When the (10-10) surface of wurtzite ZnO (space group P63mc) (14.2 Å film) is calculated with GGA-PBE, the EA is 4.95 eV. Experimentally, the (10-10) surface of ZnO (P63mc) has an electron affinity of 4.6 eV ((10-10) face).